Calculated properties

Calculations on neutral As on the P site (next to 4 Al) in Al$_{3}$In$_{2}$P$_{2}$As$_{3}$ (#44) (30-atom simulation cell) with DD-RSH-CAM yield a calculated widest gap in the density of states around E$_{F}$ of 1.822 eV and a calculated energy separation between the highest filled and lowest empty states of 1.822 eV.

Calculations on ceria (CeO2) (Fm-3m) with HSEsol yield a calculated widest gap in the density of states around E$_{F}$ of 3.571 eV and a calculated energy separation between the highest filled and lowest empty states of 3.571 eV. Experiment gives it a band gap of 3.2 eV (fluorite, single crystal, UV-visible absorption).

With CAM-B3LYP, we obtain for a neutral Zn-on-Sr antisite in BaSrZnWO6 (F-43m) (40-atom cell) (remark: doubtful: the cell's symmetry or starting geometry may have kept it from a lower structure) a calculated widest gap in the density of states around E$_{F}$ of 5.426 eV and a calculated energy separation between the highest filled and lowest empty states of 5.426 eV. In the lab, undoped BaSrZnWO6 (Fm-3m) shows a band gap of 3.5 eV (powder, 295 K, diffuse reflectance).

With PBEsol, we obtain for Si$_{3}$As$_{4}$ (#215) a calculated widest gap in the density of states around E$_{F}$ of 0.221 eV and a calculated energy separation between the highest filled and lowest empty states of 0.221 eV.

Calculations on a neutral O interstitial in murdochite-type MnMg$_{6}$O$_{8}$ (30-atom simulation cell) with r2SCAN+rVV10 yield a calculated widest gap in the density of states around E$_{F}$ of 2.125 eV and a calculated energy separation between the highest filled and lowest empty states of 2.125 eV.

Calculations on a sheet of GdSI with PBEsol yield a calculated widest gap in the density of states around E$_{F}$ of 1.589 eV and a calculated energy separation between the highest filled and lowest empty states of 1.589 eV.

With PBE0, we obtain for SiO$_{2}$ (#148) a calculated widest gap in the density of states around E$_{F}$ of 8.128 eV and a calculated energy separation between the highest filled and lowest empty states of 8.128 eV. As measured, SiO2 (phase not stated) has a band gap of 9.0 eV (indirect).

Calculations on GaIn$_{3}$SeS$_{3}$ (#6) with HSE06 yield a calculated widest gap in the density of states around E$_{F}$ of 2.256 eV and a calculated energy separation between the highest filled and lowest empty states of 2.256 eV.

With GFN1-xTB (tight binding), we obtain for a Te atom occupying a Se lattice site (site 1 of 2) in a sheet of Pt$_{3}$S$_{2}$Se$_{4}$ (site fraction 1/12) a calculated widest gap in the density of states around E$_{F}$ of 1.007 eV and a calculated energy separation between the highest filled and lowest empty states of 1.007 eV.

Calculations on a Ga atom occupying a Hg lattice site (site 3 of 3) in ZnHg$_{3}$CdS$_{5}$ (#8) (site fraction 1/9) with HSE06 yield a calculated widest gap in the density of states around E$_{F}$ of 0.698 eV and a calculated energy separation between the highest filled and lowest empty states of 0.000 eV.

Calculations on an Ag atom occupying a Sr lattice site (8-fold site) in β-Sr$_{2}$SiO$_{4}$ (#14) (site fraction 1/8) with HSE06 yield a calculated widest gap in the density of states around E$_{F}$ of 3.776 eV, a calculated energy separation between the highest filled and lowest empty states of 1.771 eV, a net magnetic moment of the simulation cell (spin only) of 1 Bohr magnetons and a largest local spin magnetic moment μ$_{spin}$ of 0.462 Bohr magnetons.

Calculations on a Bi atom occupying a Sb lattice site (site 6 of 6) in Sb$_{6}$Se$_{2}$Te$_{7}$ (#1) (site fraction 1/12) with HSEsol yield a calculated widest gap in the density of states around E$_{F}$ of 0.287 eV and a calculated energy separation between the highest filled and lowest empty states of 0.287 eV.

With LDA, we obtain for kyanite (Al$_{2}$SiO$_{5}$) (#2) a calculated widest gap in the density of states around E$_{F}$ of 5.695 eV and a calculated energy separation between the highest filled and lowest empty states of 5.695 eV. When it is measured, the band gap is 9.4 eV (kyanite, 300 K, normal-incidence specular reflectance).

Calculations on a Sb atom occupying a P lattice site in Al$_{5}$GaPAs$_{5}$ (#25) (site fraction 1/4) with GW (G0W0@PBEsol) yield a calculated widest gap in the density of states around E$_{F}$ of 1.584 eV and a calculated energy separation between the highest filled and lowest empty states of 1.584 eV.

Calculations on a neutral H vacancy (site 2 of 2) in K$_{4}$H$_{3}$F (#139) (32-atom simulation cell) with RS-DDH yield a calculated widest gap in the density of states around E$_{F}$ of 2.900 eV, a calculated energy separation between the highest filled and lowest empty states of 2.438 eV, a net magnetic moment of the simulation cell (spin only) of 1 Bohr magnetons and a largest local spin magnetic moment μ$_{spin}$ of 0.015 Bohr magnetons.

With HSE06, we obtain for a neutral Ca vacancy in TiIn$_{2}$CaO$_{6}$ (#146) (40-atom simulation cell) a calculated widest gap in the density of states around E$_{F}$ of 2.836 eV, a calculated energy separation between the highest filled and lowest empty states of 0.571 eV, a net magnetic moment of the simulation cell (spin only) of 2 Bohr magnetons and a largest local spin magnetic moment μ$_{spin}$ of 0.396 Bohr magnetons.

With HSE06, we obtain for a Li atom occupying a Ti lattice site in ramsdellite TiO$_{2}$ (#62) (site fraction 1/8) a calculated widest gap in the density of states around E$_{F}$ of 1.862 eV, a calculated energy separation between the highest filled and lowest empty states of 1.862 eV, a net magnetic moment of the simulation cell (spin only) of 3 Bohr magnetons and a largest local spin magnetic moment μ$_{spin}$ of 1.074 Bohr magnetons. Experiment gives undoped TiO2 (phase not stated) a band gap of 3.0 eV (bulk).

Calculations on an Ag atom occupying a Zn lattice site (site 4 of 6) in Zn$_{3}$MgS$_{2}$Se$_{2}$ (#156) (site fraction 1/18) with DD-RSH-CAM yield a calculated widest gap in the density of states around E$_{F}$ of 2.330 eV and a calculated energy separation between the highest filled and lowest empty states of 0.000 eV.

With GW (G0W0@r2SCAN), we obtain for a neutral S vacancy (site 3 of 3) in Pb4SnS5 (C2/m) (30-atom cell) (remark: doubtful) a calculated widest gap in the density of states around E$_{F}$ of 0.399 eV and a calculated energy separation between the highest filled and lowest empty states of 0.399 eV. In experiments on undoped Pb0.8Sn0.2S (alloy, Pnma), the band gap is 1.22 eV (295 K, diffuse reflectance).

Calculations on Ag$_{2}$K$_{3}$RbSb$_{2}$ (#6) with vdW-DF yield a calculated widest gap in the density of states around E$_{F}$ of 1.244 eV and a calculated energy separation between the highest filled and lowest empty states of 1.244 eV.

Calculations on Ca4PdN2 (Cmcm) with HSE12 yield a calculated widest gap in the density of states around E$_{F}$ of 0.739 eV and a calculated energy separation between the highest filled and lowest empty states of 0.739 eV.

Calculations on a Te atom occupying an As lattice site (site 2 of 3) in Al$_{2}$Ga$_{4}$PAs$_{5}$ (#146) (site fraction 1/20) with GAM yield a calculated widest gap in the density of states around E$_{F}$ of 1.077 eV and a calculated energy separation between the highest filled and lowest empty states of 0.000 eV.

With TASK, we obtain for a neutral Sb vacancy (site 3 of 3) in Al$_{5}$Ga$_{2}$As$_{4}$Sb$_{3}$ (#160) (42-atom simulation cell) (remark: doubtful: the moment doesn't fit the electron count, so bands are partly filled on this k-mesh) a calculated widest gap in the density of states around E$_{F}$ of 0.389 eV and a calculated energy separation between the highest filled and lowest empty states of 0.000 eV.

With revTPSS, we obtain for AlIn$_{2}$P$_{2}$As (#8) a calculated widest gap in the density of states around E$_{F}$ of 1.114 eV and a calculated energy separation between the highest filled and lowest empty states of 1.114 eV.

With HSE06, we obtain for a B atom occupying a Ge lattice site in HgBeGeSe$_{4}$ (#82) (site fraction 1/5) a calculated widest gap in the density of states around E$_{F}$ of 1.714 eV and a calculated energy separation between the highest filled and lowest empty states of 0.000 eV.

With LDA, we obtain for a neutral I vacancy (site 1 of 3) in Mg$_{2}$BrI$_{3}$ (#6) (24-atom simulation cell) a calculated widest gap in the density of states around E$_{F}$ of 1.958 eV and a calculated energy separation between the highest filled and lowest empty states of 0.103 eV.

With r²SCAN, we obtain for a vanadium atom occupying a Mo lattice site in a sheet of MgTeMoO$_{6}$ (site fraction 1/4) a calculated widest gap in the density of states around E$_{F}$ of 2.946 eV and a calculated energy separation between the highest filled and lowest empty states of 0.000 eV.

Calculations on a K atom occupying a Cs lattice site in RbCsH$_{2}$ (#123) (site fraction 1/8) with HSE06@PBE yield a calculated widest gap in the density of states around E$_{F}$ of 3.175 eV and a calculated energy separation between the highest filled and lowest empty states of 3.175 eV.

Calculations on a neutral O vacancy (site 2 of 6) in SrTaNO2 (Pm) (30-atom cell) with MS1 yield a calculated widest gap in the density of states around E$_{F}$ of 0.660 eV and a calculated energy separation between the highest filled and lowest empty states of 0.267 eV. In experiments on undoped SrTaNO2 (perovskite, I4/mcm), the optical gap is 2.1 eV (powder, from absorption onset wavelength, diffuse reflectance).

With r²SCAN, we obtain for a S atom occupying a Cl lattice site (2-fold site) in ICl (#8) (site fraction 1/16) a calculated widest gap in the density of states around E$_{F}$ of 1.674 eV and a calculated energy separation between the highest filled and lowest empty states of 0.566 eV.

Calculations on a B atom occupying a Ge lattice site (site 1 of 2) in GeS$_{2}$ (#43) (site fraction 1/12) with HSE06 yield a calculated widest gap in the density of states around E$_{F}$ of 1.720 eV, a calculated energy separation between the highest filled and lowest empty states of 1.631 eV, a net magnetic moment of the simulation cell (spin only) of 1 Bohr magnetons and a largest local spin magnetic moment μ$_{spin}$ of 0.273 Bohr magnetons. As measured, undoped GeS2 (phase not stated) has a band gap of 3.4 eV.

Calculations on neutral S on the Pb site (site 1 of 2) in SnPbSSe (#8) (36-atom simulation cell) with WC yield a calculated widest gap in the density of states around E$_{F}$ of 0.227 eV and a calculated energy separation between the highest filled and lowest empty states of 0.227 eV.